Simulation summary

MnFeNi (space group Imm2) by MACE-MPA-0 (machine-learned potential) (remark: without LO-TO splitting) -> highest optical phonon frequency at Γ 215 cm^-1
SrCaTi2O6 (space group P4mm), cell parameters taken from SrPbTi2O6 by GGA-PBEsol (remark: without LO-TO splitting) -> highest optical phonon frequency at Γ 803 cm^-1
ordered PtGe0.5Si0.5 (space group Pmma) by PET-OMat-S (machine-learned potential) (remark: without LO-TO splitting) -> highest optical phonon frequency at Γ 331 cm^-1
ReCoCuPb (space group F-43m) by MACE-MPA-0 (machine-learned potential) (remark: without LO-TO splitting) -> highest optical phonon frequency at Γ 175 cm^-1
Pb4S3Se (space group R-3m) by DFT-LDA (remark: without LO-TO splitting) -> highest optical phonon frequency at Γ 234 cm^-1
W2MoO9 (space group Cmmm) by PET-OMAD-S (machine-learned potential) (remark: without LO-TO splitting) -> highest optical phonon frequency at Γ 946 cm^-1
cubic CsPbF3 (space group Pm-3m), +2% biaxial (001) strain at constant perpendicular cell length by MACE-MPA-0 (machine-learned potential) (remark: without LO-TO splitting) -> highest optical phonon frequency at Γ 123 cm^-1
NiFe (space group Pm-3m), P = 5 GPa by GGA-PBE (remark: without LO-TO splitting) -> highest optical phonon frequency at Γ 221 cm^-1
ordered Al0.75Ga0.25N (space group Pm-3m), P = 9 GPa by GGA-PBEsol (remark: without LO-TO splitting) -> highest optical phonon frequency at Γ 708 cm^-1
Y2InN3 (space group I4/mmm) by GGA-PBEsol (remark: without LO-TO splitting) -> highest optical phonon frequency at Γ 561 cm^-1
Ta3VO10 (space group Pm) by PET-OMat-S (machine-learned potential) (remark: without LO-TO splitting) -> highest optical phonon frequency at Γ 910 cm^-1
β-Ge3N4 (space group P63/m), -3.6% biaxial (0001) strain at constant perpendicular cell length by GGA-PBEsol (remark: without LO-TO splitting) -> highest optical phonon frequency at Γ 971 cm^-1; vs experimental value: unstrained Ge3N4 (Fd-3m): highest zone-centre phonon 856 cm⁻¹ (powder, Raman spectroscopy)
TiReSi (space group P-62m), +3% axial strain along [0001] at fixed cross-section by SevenNet-l3i5 (machine-learned potential) (remark: without LO-TO splitting) -> highest optical phonon frequency at Γ 341 cm^-1
CdZnHg2Te4 (space group P-42m), +1% uniaxial deformation along [001] by GGA-PBEsol (remark: without LO-TO splitting) -> highest optical phonon frequency at Γ 168 cm^-1
Cd3ZnN (space group Pm-3m) by PET-OMat-S (machine-learned potential) (remark: without LO-TO splitting) -> highest optical phonon frequency at Γ 335 cm^-1
Ti2TaWCo8 (space group R3m) by SevenNet-0 (machine-learned potential) (remark: without LO-TO splitting) -> highest optical phonon frequency at Γ 379 cm^-1